hybrid DFT (HSE06) predicts that FrPtF6 in R-3m (remark: doubtful: the cell isn't fully relaxed) has a volume of 20.4 Å³ per atom. In the lab, unstrained CsZn4P3 (P4/mmm) shows a volume of 21.56 Å³/atom (200 K, diffraction). DFT (r2SCAN) gives CsZn₄P₃ in P4/mmm, #123 (uniaxially strained by +1.2% along [001]) a volume of 21.6 Å³ per atom. WC predicts that SrS3 in Aea2 has a volume of 24.0 Å³ per atom. hybrid DFT (HSE06) gives BaCd₂AgZn in I4mm, #107 a volume of 26.4 Å³ per atom. DFT-PBEsol predicts that Ti6ZnAs2 in P-62m has a volume of 15.6 Å³ per atom. HSEsol predicts that Ti2ZnIn in P4/mmm has a volume of 16.6 Å³ per atom. PET-OMat-S (machine-learned potential) gives ordered Ge₀.₂Si₀.₈C in Imm2, #44 a volume of 10.8 Å³ per atom. DFT-PBEsol gives BaPtGa₃ in I4mm, #107 a volume of 21.3 Å³ per atom. DFT-PBEsol predicts that HgPbSe2 in Cm (at 4 GPa) has a volume of 25.4 Å³ per atom. In the lab, unstrained BeO (P42/mnm) shows a volume of 6.97 Å³/atom (diffraction). DFT (r2SCAN) gives beta-BeO (biaxial ε∥ = -1.2%, (001) plane) a volume of 7.0 Å³ per atom. DFT (r2SCAN) gives Nb3AsN in Pm-3m a volume of 14.9 Å³ per atom. DFT (r2SCAN) predicts that Ag₂HgSiS₂Te₂ in Fmm2, #42 has a volume of 27.3 Å³ per atom. PBEsol+D3(BJ)+SOC predicts that Cs₂Li₄BiSb in Pmm2, #25 has a volume of 29.2 Å³ per atom. Experiment gives HgF (I4/mmm) at ambient pressure a volume of 18.25 Å³/atom (diffraction). HSE06+D3 predicts that HgF in I4/mmm, #139 (pressurized to 4 GPa) has a volume of 17.3 Å³ per atom. DFT-PBEsol gives InAlSe₃ in R32, #155 a volume of 22.8 Å³ per atom. r2SCAN+SOC gives V5Pt in C2/m a volume of 13.4 Å³ per atom. GFN1-xTB (tight binding) predicts that ordered Sn₀.₁₂₅Si₀.₈₇₅ in I4̄2m, #121 has a volume of 22.9 Å³ per atom. MS2 gives Hf2Te in I4/mmm a volume of 21.1 Å³ per atom. Stillinger-Weber (force field) gives CdZn₂Se₃ in P3m1, #156 (pressurized to 1.5 GPa) a volume of 23.7 Å³ per atom. DFT (r2SCAN) gives Na₂BeGeSe₃S in P1, #1 a volume of 23.1 Å³ per atom. SCAN gives Rh2ZnAl in P4/mmm a volume of 13.0 Å³ per atom. In experiments on CdBiS2Br (C2/m), the volume is 24.94 Å³/atom (293 K, diffraction). AM05 predicts that CdBiS₂Br in C2/m, #12 has a volume of 24.8 Å³ per atom. SevenNet-l3i5 (machine-learned potential) gives ScTaO4 in I-4m2 a volume of 13.5 Å³ per atom. GFN1-xTB (tight binding) gives In5P4Sb in R3m a volume of 27.9 Å³ per atom. MACE-MPA-0 (machine-learned potential) predicts that ScKSe₂ in R3m, #160 has a volume of 29.1 Å³ per atom. DFT-PBEsol gives HfTeH₂ in R3m, #160 a volume of 13.3 Å³ per atom. N12 gives RbHgInF6 in P312 a volume of 19.8 Å³ per atom. DFT-PBEsol gives CuAl₅ in P2/m, #10 a volume of 15.3 Å³ per atom. PET-MAD-S 1.6+D3(BJ) (machine-learned potential) gives BSi₂As in I4̄2d, #122 (biaxial ε∥ = -0.75%, (001) plane) a volume of 15.9 Å³ per atom. TM predicts that WPd₃ in I4/mmm, #139 (uniaxially strained by +2% along [110]) has a volume of 14.8 Å³ per atom. When Ta2O5 (Pmmm) is measured, the volume is 12.73 Å³/atom (diffraction). DFT (r2SCAN) gives Ta₂O₅ in Cmmm, #65 a volume of 13.8 Å³ per atom. DFT-PBEsol predicts that ordered ZnS₀.₇₅Se₀.₂₅ in Cm, #8 has a volume of 20.0 Å³ per atom.